We ran r2SCAN meta-GGA on the 197Au Mössbauer spectrum of Ba8Mg2Au (C2/m) and found that its quadrupolar splitting for Au is -1.40 mm/s, its Vzz(Au) is -12.8 ×10²¹ V/m² and its asymmetry parameter of the electric field gradient at Au is 0.42.
We ran r2SCAN meta-GGA on the 197Au Mössbauer spectrum of SmAuPb (P63/mmc) and found that its quadrupolar splitting for Au is 1.83 mm/s, its Vzz(Au) is 17.2 ×10²¹ V/m² and its asymmetry parameter of the electric field gradient at Au is 0.00.
We ran r2SCAN + SOC on NbCoRuZn (F-43m) and found that its orbital moment μL of Co for spins parallel to the c axis is 0.041 Bohr magnetons, its mL(Co) with spins along the a direction is 0.039 Bohr magnetons and its mL(Ru) with spins along the a direction is 0.008 Bohr magnetons.
We ran r2SCAN meta-GGA on CsHgF4 (C2/c) and found that its Hg NQCC (absolute value) is 145 MHz and its frequency of the uppermost Hg NQR line is 79.1 MHz.
When CaZn3In (Cmme) is calculated with r2SCAN meta-GGA, the shear elastic modulus is 24.4 GPa and the universal anisotropy index A^U is 0.49.
We ran HSE06 hybrid DFT on Ba3AcIr2O9 (P63/mmc) and found that its calculated band gap is 0.7 eV.
When GaGeAsSe (P3m1) is calculated with r2SCAN+rVV10, the rms atomic displacement of gallium per Cartesian direction at 0 K is 0.045 Å, the rms atomic displacement of germanium per Cartesian direction at 0 K is 0.043 Å, the rms atomic displacement of arsenic per Cartesian direction at 0 K is 0.044 Å and the rms atomic displacement of selenium per Cartesian direction at 0 K is 0.044 Å.
We ran r2SCAN with HSE06 band edges on phosphorus substituting for silicon (PSi) in Mg2SiO4 (Cmc21) (in the growth that favours it most) and found that its formation energy at the VBM for charge state +1 is -1.75 eV, its formation energy at the VBM for charge state 0 is 3.21 eV and its formation energy at the VBM for charge state -1 is 7.54 eV.
When AuGaSb (P-1) is calculated with r2SCAN meta-GGA, the Vzz(Au) is -13.0 ×10²¹ V/m², the asymmetry parameter of the electric field gradient at Au is 0.93, the Au NQCC (absolute value) is 172 MHz and the frequency of the uppermost Au NQR line is 97.7 MHz.
When MgHf2Pt9 (P4/mmm) is calculated with r2SCAN meta-GGA, the Hf NQCC (absolute value) is 77.6 MHz and the frequency of the uppermost Hf NQR line is 16.6 MHz.
When tungsten substituting for tantalum (WTa) in Sr4RhTaO8 (Cmmm) is calculated with r2SCAN with HSE06 band edges, the (+1/0) donor level above the valence band is 2.58 eV, the (+1/0) donor level below the conduction band is 0.92 eV, the (0/−1) acceptor level above the valence band is 3.03 eV and the (0/−1) acceptor level below the conduction band is 0.47 eV.
We ran r2SCAN meta-GGA on a-Sc0.9Hf0.1O1.55 on top of 1L MoS2 (remark: a learned potential made the glass; this method failed its lab check) and found that its dielectric film density is 4.372 g/cm^3 and its high-frequency dielectric constant of the insulator is 4.214.
We ran r2SCAN with HSE06 band edges on potassium substituting for barium (KBa) in Ba4Hf3O10 (I4/mmm) (site 4e at 0 0 0.3, in the growth that favours it most) and found that its defect formation energy with EF halfway between the VBM and CBM is -0.66 eV.
When Pd3Pt3Au2 (C2/m) is calculated with r2SCAN meta-GGA, the Vzz(Au) is -2.04 ×10²¹ V/m², the asymmetry parameter of the electric field gradient at Au is 0.14, the Au NQCC (absolute value) is 26.9 MHz and the frequency of the uppermost Au NQR line is 13.5 MHz.
When Ba2PtBi3 (Fmmm) is calculated with r2SCAN+rVV10, the Vzz(Pt) is -23.0 ×10²¹ V/m² and the asymmetry parameter of the electric field gradient at Pt is 0.16.
We ran r2SCAN+rVV10 on amorphous Te65Sb35 (remark: a learned potential made the glass; the Young's modulus and mean coordination missed their lab checks) and found that its average bond length d_avg is 2.892 Å.
We ran r2SCAN + SOC on FeCo3 (P2/m) and found that its Fe orbital magnetic moment (spin quantization axis along b) is 0.054 Bohr magnetons and its m_orb(Fe) for M ∥ [4 0 −1] is 0.053 Bohr magnetons.
When Zr3Fe7Co2 (R-3m) is calculated with r2SCAN + SOC, the magnetocrystalline anisotropy energy per unit volume is -0.79 MJ/m³ and the magnetocrystalline energy is -0.093 meV per magnetic atom.
Experiment gives K2Ce(PO4)2 (P21/c) a band gap of 2.46 eV (optical absorption). We ran G0W0@r2SCAN on K2Ce(PO4)2 (I41/amd) (on the r2SCAN structure) and found that its calculated smallest direct gap is 3.74 eV.
When the 197Au Mössbauer spectrum of KAuPaTe4 (P21/m) is calculated with r2SCAN+rVV10, the quadrupolar splitting for Au is -2.20 mm/s, the Vzz(Au) is -18.5 ×10²¹ V/m² and the asymmetry parameter of the electric field gradient at Au is 0.87.
We ran r2SCAN meta-GGA on Sr3CuIrO6 (C2/c) and found that its magnitude of ms(Ir) with SOC is 0.26 Bohr magnetons and its total spin magnetic moment with spin-orbit coupling is 0.47 μB per formula unit.
When PdP3 (Im-3) is calculated with r2SCAN meta-GGA, the position of the lowest plasmon resonance is 19.00 eV.
We ran r2SCAN with HSE06 band edges on tellurium substituting for antimony (TeSb) in Sr2Sb2O2Se3 (C2/m) (in the growth that favours it most) (remark: further charges may be stable; By its imaginary polar vibration the perfect crystal would distort at 0 K, and these numbers are for the undistorted form) and found that its defect formation energy with EF halfway between the VBM and CBM is 0.85 eV.
We ran r2SCAN + SOC on Ni2MnAl (I4/mmm) and found that its magnetocrystalline anisotropy energy per unit volume is -0.27 MJ/m³ and its magnetocrystalline energy is -0.027 meV per magnetic atom.
We ran r2SCAN meta-GGA on stannite Cu2HgSnSe4 and found that its Hg NQCC (absolute value) is 11.4 MHz and its frequency of the uppermost Hg NQR line is 5.72 MHz.
We ran r2SCAN meta-GGA on Ba2BN2F (Pnma) (at 300 K) and found that its frequency below which phonons contribute 50% of κL in 100 nm grains is 44 cm^-1.
When PdAsS (P213) is calculated with r2SCAN meta-GGA, the rms atomic displacement of palladium per Cartesian direction at 0 K is 0.036 Å, the rms atomic displacement of arsenic per Cartesian direction at 0 K is 0.039 Å and the rms atomic displacement of sulfur per Cartesian direction at 0 K is 0.049 Å.
When Mn2Ga2Si (P-3m1) is calculated with r2SCAN + SOC, the orbital moment μL of Mn for spins parallel to the c axis is 0.026 Bohr magnetons, the orbital moment μL of Ga for spins parallel to the c axis is -0.001 Bohr magnetons, the orbital moment μL of Si for spins parallel to the c axis is -0.003 Bohr magnetons, the mL(Mn) with spins along the a direction is 0.018 Bohr magnetons, the mL(Ga) with spins along the a direction is -0.003 Bohr magnetons and the mL(Si) with spins along the a direction is 0.000 Bohr magnetons.
When nickel substituting for tin (NiSn) in amorphous O66.67Sn33.33 (mean over sites, Fermi level at the valence band's top, against fcc Ni and grey Sn) is calculated with r2SCAN meta-GGA (remark: the same calculation in HSE06 failed its lab check; a learned potential made the glass), the defect formation energy (q = -1) is 4.69 eV and the defect formation energy (q = -2) is 5.94 eV.
When niobium substituting for zirconium (NbZr) in Ba7Zr(BO3)6 (R-3) (in the growth that favours it most) is calculated with r2SCAN with HSE06 band edges (remark: further charges may be stable), the formation energy at the VBM for charge state +1 is -3.20 eV, the formation energy at the VBM for charge state 0 is 0.26 eV and the formation energy at the VBM for charge state -1 is 4.47 eV.
When Ca2Ag2F7 (C2/m) is calculated with r2SCAN meta-GGA, the stiffness constant D in the magnon dispersion E = Dq² is 157 meV Å² and the micromagnetic exchange stiffness is 0.38 pJ/m.
When Cs2RbMnH6 (I4/mmm) is calculated with r2SCAN meta-GGA, the ΔE_hull is 28 meV per atom, the cohesive energy is 2.15 eV/atom, the density of states at the Fermi level is 0.017 per eV per atom, the bare Sommerfeld coefficient is 0.4 mJ/(mol K²) and the crystallographic density Dx is 3.58 g/cm^3.